- alpha-O in C2/m, at 1.5 GPa: rVV10 highest spin magnetic moment among all atomic sites 0.645 μB
- GeCu₂O₄ in #15, -1.2% uniaxial strain along [100]: PBEsol highest spin magnetic moment among all atomic sites 0.562 μB, strain energy per atom 1.067 meV atom⁻¹, axial stress under uniaxial loading (tensile positive) -2.561 GPa; vs lab value: unstrained GeCu2O4 (I41/amd): ordered moment 0.89 μB (for Cu, 2 K, neutron powder diffraction)
- VGdO₄ in #125, -3% uniaxial strain along [110], other dimensions held: optB86b-vdW+U+SOC highest spin magnetic moment among all atomic sites 6.799 μB, maximum absolute site-resolved orbital moment m_orb 0.007 μB
- CrSiTe₃ in #148, +1.6% uniaxial strain along [1-100]: r2SCAN+rVV10 highest spin magnetic moment among all atomic sites 3.324 μB; vs lab value: unstrained CrSiTe3 (layered rhombohedral, R-3): ordered moment 2.86 μB (single crystal, for Cr, 2 K, dc magnetization)
- NiV2O6 in C2/m: r2SCAN (remark: doubtful: it relaxed to a cell whose proportions differ from the given one's by over 8%) highest spin magnetic moment among all atomic sites 1.640 μB
- BiNi₂PO₇ in #8, on the lattice of Ni2VPO7: PBEsol highest spin magnetic moment among all atomic sites 1.544 μB
- ZnCo in #221: r2SCAN+SOC (remark: doubtful) highest spin magnetic moment among all atomic sites 1.185 μB
- PbMnSr₂Te₄ in #10: PBEsol+SOC highest spin magnetic moment among all atomic sites 4.349 μB, maximum absolute site-resolved orbital moment m_orb 0.026 μB
- SnMnNa₂S₄ in #82, +1% biaxial strain in the (001) plane: r2SCAN+rVV10 (remark: doubtful: it relaxed to a cell whose proportions differ from the given one's by over 8%) highest spin magnetic moment among all atomic sites 4.318 μB, strain energy per atom 0.357 meV atom⁻¹, average in-plane stress (tensile positive) 0.249 GPa
- MnTe in #136: MS-B86bl (remark: not the ground state) highest spin magnetic moment among all atomic sites 4.481 μB; vs lab value: MnTe (NiAs type, P63/mmc): ordered moment 5 μB (for Mn)
- OsFrF₆ in #166, +2% biaxial strain in the (10-10) plane: MN15-L highest spin magnetic moment among all atomic sites 2.511 μB
- SnVO₄ in #65: PBEsol highest spin magnetic moment among all atomic sites 0.852 μB
- ZnCoBa₂O₂Se₂ in #156: HSE06 (remark: not the ground state) highest spin magnetic moment among all atomic sites 2.477 μB
- ZrAl2Mn3 in P4/mmm: LDA (VWN) (remark: doubtful: the result may owe much to the strain of another method's geometry) highest spin magnetic moment among all atomic sites 2.579 μB
- Cr₄MnCaSe₈ in #216, -1% uniaxial strain along [111]: r2SCAN highest spin magnetic moment among all atomic sites 4.431 μB, strain energy per atom 0.464 meV atom⁻¹, axial stress under uniaxial loading (tensile positive) -0.644 GPa
- Mg2MnI6 in C2/m: HSE06 highest spin magnetic moment among all atomic sites 4.696 μB
- Ga₂MnSO₃ in #1: mBJ (remark: not the ground state) highest spin magnetic moment among all atomic sites 4.466 μB
- FeCa₂O₃ in #164: TASK highest spin magnetic moment among all atomic sites 3.728 μB
- Mn₂ZrO₆ in #162, at 5 GPa: PBEsol (remark: not the ground state) highest spin magnetic moment among all atomic sites 2.473 μB
- IrKF₆ in #166: mTASK highest spin magnetic moment among all atomic sites 1.431 μB
- CrGeF₆ in #148: LDA highest spin magnetic moment among all atomic sites 3.728 μB
- NiRbCsO₂ in #63: BEEF-vdW highest spin magnetic moment among all atomic sites 1.202 μB, E_mix (ref. Cs₂NiO₂ and Rb₂NiO₂, both I4/mmm) 6.878 meV atom⁻¹
- NiS2 in Pa-3, on the lattice of AgS2: HSEsol highest spin magnetic moment among all atomic sites 1.606 μB; vs lab value: unstrained NiS2 (phase not stated): ordered moment 1.17 μB (for Ni, composite of 1.0 and 0.6 muB components, below weak-ferromagnetic transition, non-unique structure, neutron diffraction)
- TlRuBa₂O₆ in #225: optB88-vdW (remark: not the ground state) highest spin magnetic moment among all atomic sites 1.784 μB
- RhMgF₆ in #148: mBEEF highest spin magnetic moment among all atomic sites 0.737 μB
- MnCd₃Se₄ in #160: PBEsol+SOC (remark: not the ground state) highest spin magnetic moment among all atomic sites 4.333 μB, maximum absolute site-resolved orbital moment m_orb 0.010 μB
- MnCoO₃ in #146: r2SCAN highest spin magnetic moment among all atomic sites 2.704 μB
- NdCsO₂ in #166: PBE0-1/3 highest spin magnetic moment among all atomic sites 2.854 μB
- CuCdO₂ in #122: HSE06 highest spin magnetic moment among all atomic sites 0.628 μB
- OsNO₂F₆ in #65, at 6 GPa: M06-2X (remark: doubtful: differences from other cells or methods may come from unequal k-meshes, smearings or other settings) highest spin magnetic moment among all atomic sites 2.564 μB
- FeLuBa₂O₆ in #225: LDA (VWN)+U (remark: not the ground state) highest spin magnetic moment among all atomic sites 2.734 μB
- orthorhombic CuGeO₃, +0.5% biaxial strain in the (001) plane: vdW-DF2 (remark: not the ground state) highest spin magnetic moment among all atomic sites 0.058 μB